First-principles data

Formula	Space group	Method	Modulus of rigidity [GPa]	Young's modulus [GPa]	experiment
CaTe2O5	P21/c	r2SCAN	19	47	-
K3PS4	Pnma	r2SCAN	11	27	-
rhombohedral Ga₃Zn₃Nb	R-3m, no. 166	r2SCAN	66	163	-
trigonal Bi₂Mg₂Ca	P-3m1, no. 164	r2SCAN	26	64	-
monoclinic Ga₉Ni₁₃	C2/m, no. 12	r2SCAN	74	194	-
monoclinic Bi₄Pb₇Se₁₃	C2/m, no. 12	r2SCAN	19	48	-
Zr8SnSi7O32	I-4	r2SCAN	90	241	-
tetragonal Zn₄CuPd₃	P4/mmm, no. 123	r2SCAN	44	120	-
YFeSi2	Cmcm	r2SCAN	66	167	-
tetragonal Ta₃Sr₄O₁₀	I4/mmm, no. 139	r2SCAN	77	200	-
Nb₂CP MAX phase	-	PBEsol	152	378	-
corundum-type Nb₂Mg₄O₉	-	r²SCAN+rVV10	82	210	-
orthorhombic SnSc₂O	Pnma, no. 62	r2SCAN	39	102	-
monoclinic Ta₁₁SrSi₂₄	C2, no. 5	r2SCAN	130	312	-
orthorhombic Ta₃O₈	Pmma, no. 51	r2SCAN	79	209	-
CaCu2In	Pmma	r2SCAN	33	86	-
orthorhombic Sc₂Se₃	Fddd, no. 70	r2SCAN	35	87	-
trigonal Au₆TlRb₃Se₅	P31m, no. 157	r²SCAN+rVV10	7	18	-
hexagonal InAuNd	P-62m, no. 189	PBEsol	29	79	-
orthorhombic Cu₄Sc₂CaSi₄	Immm, no. 71	r2SCAN	80	194	-
monoclinic FeAsSe	P2₁/c, no. 14	r2SCAN	108	255	-
hcp Hf	-	r2SCAN	62	157	shear modulus = 54.7 GPa (298 K, ultrasonic interferometry), Young's modulus = 137.9 GPa
cubic Ir₂La₂O₇	Fd-3m, no. 227	PBEsol	66	179	-
rhombohedral HfLi₂TeO₆	R3, no. 146	r2SCAN	104	249	-
orthorhombic TaSc₂N₃	Pnma, no. 62	r2SCAN	187	453	-
orthorhombic FeHfP	Pnma, no. 62	r²SCAN+rVV10	112	277	-
orthorhombic CaC₂O₄	Pmna, no. 53	r2SCAN	12	34	-
orthorhombic Rh₂Ni	Immm, no. 71	r2SCAN	115	296	-
trigonal CdSb₂O₆	P-31m, no. 162	r2SCAN	54	143	-
orthorhombic InNi₂La	Pmma, no. 51	r2SCAN	28	76	-
AgFe2Mo3O12	P-1	r²SCAN+U	26	66	-
BaCaTe2	R-3m	r²SCAN+rVV10	22	54	-